ScFe6Ge6 (P6/mmm) by DFT-PBE => a 5.064 Å, c-axis length 8.103 Å, mass per unit volume 7.528 g/cm³, average distance from each atom to its closest neighbor 2.524 Å, minimum distance from Fe to its nearest neighbors 2.489 Å, longest Fe–neighbour distance in the first coordination sphere 2.643 Å; vs measured: a = 5.082, c = 8.075 Å (powder X-ray diffraction)
ZnAs (Pbca) by DFT-PBE => a 5.736 Å, b lattice parameter 7.324 Å, c-axis length 7.637 Å, mass per unit volume 5.808 g/cm³, average distance from each atom to its closest neighbor 2.478 Å, minimum distance from As to its nearest neighbors 2.462 Å; vs measured: a = 5.677, b = 7.28, c = 7.559 Å (X-ray diffraction, on the paper's own axes)
Mg3Se2Te (P3m1), +0.75% biaxial strain in the (0001) plane by DFT-PBEsol => a 4.363 Å, c-axis length 20.80 Å, mass per unit volume 3.471 g/cm³, average distance from each atom to its closest neighbor 2.607 Å, minimum distance from Mg to its nearest neighbors 2.574 Å, longest Mg–neighbour distance in the first coordination sphere 2.799 Å
In6PNAs4 (Pmm2), +2.4% biaxial strain in the (001) plane by DFT-PBEsol => a 4.241 Å, b lattice parameter 12.86 Å, c-axis length 5.640 Å, mass per unit volume 5.580 g/cm³, average distance from each atom to its closest neighbor 2.465 Å, minimum distance from As to its nearest neighbors 2.617 Å
Co4NiSi10 (R-3m), -3% biaxial strain in the (10-10) plane by DFT-PBE => a 3.846 Å, c-axis length 45.14 Å, mass per unit volume 5.110 g/cm³, average distance from each atom to its closest neighbor 2.267 Å, minimum distance from Si to its nearest neighbors 2.238 Å, longest Si–neighbour distance in the first coordination sphere 2.736 Å
BaTaNO2 (P4/mmm) by DFT (r2SCAN) => a 4.104 Å, c-axis length 4.107 Å, mass per unit volume 8.742 g/cm³, average distance from each atom to its closest neighbor 2.223 Å
Ba5V2Cr3O14 (P3m1) by PBE+U => a 5.819 Å, c-axis length 12.20 Å
HfSnO4 (R-3m) by DFT-PBEsol => a 3.518 Å, c-axis length 18.11 Å, mass per unit volume 9.273 g/cm³, average distance from each atom to its closest neighbor 2.171 Å
Ta3VO10 (Pm) by DFT-PBE => a 3.928 Å, b lattice parameter 3.817 Å, c-axis length 12.82 Å, mass per unit volume 6.510 g/cm³, average distance from each atom to its closest neighbor 1.857 Å, β angle of the conventional unit cell 90.09 °
AuZnP3 (C2/m), -3% uniaxial strain along [100] by DFT-PBEsol => a 5.788 Å, b lattice parameter 14.77 Å, c-axis length 4.620 Å, mass per unit volume 6.657 g/cm³, average distance from each atom to its closest neighbor 2.264 Å, minimum distance from Au to its nearest neighbors 2.332 Å
ordered In0.5Ga0.5P (P3m1) by DFT-PBE => a 4.041 Å, c-axis length 13.36 Å, mass per unit volume 4.332 g/cm³, average distance from each atom to its closest neighbor 2.450 Å
ordered Sn0.1Si0.9 (R3m) by DFT-PBE => a 3.941 Å, c-axis length 48.53 Å, mass per unit volume 2.835 g/cm³, average distance from each atom to its closest neighbor 2.384 Å, minimum distance from Si to its nearest neighbors 2.350 Å, longest Si–neighbour distance in the first coordination sphere 2.613 Å